Mo2VSe2Te4 (P3m1, no. 156), -1% biaxial strain parallel to (0001) / vdW-DF2 / volume: 27.7 Å³ per atom
SnSi2O6 (C222, no. 21), 67% unlike-species pairs, P2 ordering / r²SCAN / density: 3.073 g/cm³ / mean distance to the nearest neighbour: 1.645 Å / lattice constant a: 5.427 Å / lattice constant b: 9.005 Å / lattice constant c: 11.98 Å
TiSe2 (R-3m) / r²SCAN+D3(BJ) / volume: 22.5 Å³ per atom [experimental value: TiSe2 (P-3m1): volume 21.60 Å³/atom (diffraction)]
LaZn2GeC (Cmcm), +1.6% biaxial strain in the (001) plane, other dimensions held / MVS / density of states within about 0.2 eV of the Fermi level: 0.433 states/eV per atom